{"formula": "Ni7W", "sg": "P-6m2", "case": "-1.5% axial strain in the [1-100] direction", "xc": "SOGGA11", "volume [Å³/atom]": 12}
{"formula": "C7H5Br2NO2", "sg": "P-1", "case": "at p = 3 GPa", "xc": "HSE06+D3", "volume [Å³/atom]": 11, "measured": "C7H5Br2NO2 (P-1) at ambient pressure: volume 12.35 Å³/atom (293 K, diffraction)"}
{"formula": "SnPb4Se2Te3", "sg": "R3m", "case": "at p = 4 GPa", "xc": "DFT (r2SCAN)", "volume [Å³/atom]": 30}
{"formula": "Ni4PtPdB2", "sg": "Amm2", "case": "+1.6% (001) biaxial strain", "xc": "PET-OMat-S (machine-learned potential)", "volume [Å³/atom]": 11}
{"formula": "Bi4As2Se3", "sg": "P-3m1", "xc": "rev-vdW-DF2", "volume [Å³/atom]": 28}
{"formula": "Fe13Ge3", "sg": "Pm-3m", "xc": "hybrid DFT (HSE06)", "remark": "doubtful", "volume [Å³/atom]": 13}
{"formula": "Sc3GeN", "sg": "Pm-3m", "case": "at p = 6 GPa", "xc": "r2SCAN+SOC", "volume [Å³/atom]": 16}
{"formula": "SrO2", "sg": "Pa-3", "xc": "hybrid DFT (HSE06)", "volume [Å³/atom]": 16, "measured": "SrO2 (I4/mmm): volume 13.76 Å³/atom (diffraction)"}
{"formula": "TlScS2O8", "sg": "P-3m1", "xc": "BLYP", "volume [Å³/atom]": 17}
{"formula": "Pt6MnCr", "sg": "P4/mmm", "case": "-2% (110) biaxial strain", "xc": "SevenNet-0 (machine-learned potential)", "volume [Å³/atom]": 15}
{"formula": "As2SO2", "sg": "P1", "case": "P1 order with 67% unlike pairs", "xc": "SevenNet-l3i5+D3(BJ) (machine-learned potential)", "volume [Å³/atom]": 21}
{"formula": "Ti3SnPb2O9", "sg": "P4/mmm", "case": "at p = 4 GPa", "xc": "DFT (PBEsol)", "volume [Å³/atom]": 12}
{"formula": "Mn2CoGe", "sg": "P4/mmm", "case": "+3% biaxial strain in the (001) plane", "xc": "DFT (PBEsol)", "volume [Å³/atom]": 12}
{"formula": "Ga2AlMn3Sc6C3", "sg": "C2/m", "case": "-2.4% axial strain in the [100] direction", "xc": "MACE-MPA-0 (machine-learned potential)", "volume [Å³/atom]": 15}
{"formula": "Ag3AsS4", "sg": "I-42m", "xc": "DFT (r2SCAN)", "volume [Å³/atom]": 23, "measured": "Ag3AsS4 (Pmn21): volume 22.33 Å³/atom (diffraction)"}
{"formula": "ordered ZnSe0.125Te0.875", "sg": "Pmm2", "xc": "PET-OMat-S (machine-learned potential)", "volume [Å³/atom]": 29}
{"formula": "Co8BC3", "sg": "C2/m", "case": "↑↓↑↓ spin stacking of (010) planes", "xc": "DFT (PBEsol)", "volume [Å³/atom]": 9}
{"formula": "SnGe2C3Si2", "sg": "P1", "xc": "DFT (PBEsol)", "volume [Å³/atom]": 14}
{"formula": "RuLaGeSi", "sg": "P21/m", "xc": "DFT (PBEsol)", "volume [Å³/atom]": 19}
{"formula": "CrFe5In2", "sg": "I4/mmm", "xc": "DFT (PBEsol)", "volume [Å³/atom]": 13}
{"formula": "LiAl2NbO6", "sg": "R3", "xc": "DFT (r2SCAN)", "volume [Å³/atom]": 9}
{"formula": "Al2Ga4InAs7", "sg": "R3m", "xc": "DFT (PBEsol)", "volume [Å³/atom]": 24}
{"formula": "wolframite TaInO4", "sg": "P2/c", "case": "-0.5% (001) biaxial strain", "xc": "DFT (PBEsol)", "volume [Å³/atom]": 12, "measured": "unstrained TaInO4 (P2/c): volume 11.98 Å³/atom (diffraction)"}
{"formula": "In7Te10", "sg": "R32", "case": "at p = 6 GPa", "xc": "DFT (PBEsol)", "volume [Å³/atom]": 30, "measured": "In7Te10 (R32) at ambient pressure: volume 35.52 Å³/atom (diffraction)"}
{"formula": "NiCu5V2", "sg": "P-4m2", "xc": "DFT (r2SCAN)", "volume [Å³/atom]": 12}
{"formula": "Ga2Cr2SeS5", "sg": "Cm", "case": "non-spin-polarized", "xc": "r2SCAN+rVV10", "volume [Å³/atom]": 18}
{"formula": "ordered Hf0.75Ti0.25O2", "sg": "Pm-3m", "xc": "rev-vdW-DF2", "volume [Å³/atom]": 10}
{"formula": "A15 V3Pt", "sg": "Pm-3n", "xc": "WC", "volume [Å³/atom]": 14, "measured": "volume 13.95 Å³/atom (diffraction)"}
{"formula": "ScI3", "sg": "P63/m", "xc": "HISS", "volume [Å³/atom]": 46}
{"formula": "WTl2Br6", "sg": "Fm-3m", "xc": "MACE-MPA-0 (machine-learned potential)", "volume [Å³/atom]": 33}
{"formula": "Ca4SbSe2Cl", "sg": "I4/mmm", "xc": "DFT (PBEsol)", "volume [Å³/atom]": 27}
{"formula": "Cu4AgSc", "sg": "F-43m", "xc": "PET-OMat-S (machine-learned potential)", "volume [Å³/atom]": 14}